r²SCAN run on CuFeS2 in R3m finished: largest atomic moment = 3.34 μB, magnetisation = 0.00 T, lead of parallel spins over the best other order = -204 meV per magnetic atom; vs observed: CuFeS2 (chalcopyrite, tetragonal, I-42d): ordered moment 3.85 μB (for Fe, powder neutron diffraction)
r²SCAN+U run on monoclinic Cu2Fe2Na3O8 in Pm (remark: the magnetic order is undecided) finished: largest atomic moment = 3.92 μB, magnetisation = 0.21 T, size of the spin polarisation at Fermi level = 100 %, lead of parallel spins over the best other order = -4 meV per magnetic atom